* cubic perovskite TiPbO3, at 7.5 GPa: AM05 calculated E_gap 1.6 eV
* Mo3Hf2N5 [I4/mmm]: DFT (LDA) ΔH_f -1.4 eV/atom
* YAlBN3 [P3m1]: DFT-PBE density 4.067 g/cc, avg. NN distance r_NN 1.796 angstrom, a 3.196 angstrom, length of lattice vector c 15.57 angstrom, average of the 4 shortest interatomic distances from the Y site 2.164 angstrom
* KO3Br [R3m]: DFT-PBEsol atomic volume 17 Å3/atom; vs measured: volume = 16.95 Å³/atom (diffraction)
* InLiS2 [Pna2_1]: HSE06@PBE calculated E_gap 3.1 eV; vs measured: band gap = 3.57 eV (orthorhombic wurtzite-type (beta-NaFeO2 type), single crystal, 300 K, optical absorption edge)
* Cd2STe [P3m1], -0.75% biaxial strain in the (0001) plane: DFT-HSE06 calculated minimum direct band gap 0.648 eV
* Au3Cl2Br [Immm]: SCAN density of states within about 0.2 eV of the Fermi energy 0.342 states/eV per atom
* GaF3 [R-3c]: optB88-vdW electron band mass 0.57 m₀
* ScBiSe2Te, sheet: MS2 calculated E_gap 0.9 eV
* WMoSSe3 [P3m1], +1.5% biaxial strain in the (0001) plane: GFN1-xTB (tight binding) directionally averaged hole effective mass (harmonic mean) 0.754 m₀, strain energy 4.751 meV/atom, average in-plane stress (tensile positive) 2.636 GPa
* MoSSe [P6_3mc]: DFT (LDA) atomic volume 18 Å3/atom
* Al3Ga2In3N8 [P3m1], +2.4% uniaxial strain along [11-20]: DFT-PBE strain energy 4.687 meV/atom, stress along the uniaxial loading direction (positive for tension) 4.874 GPa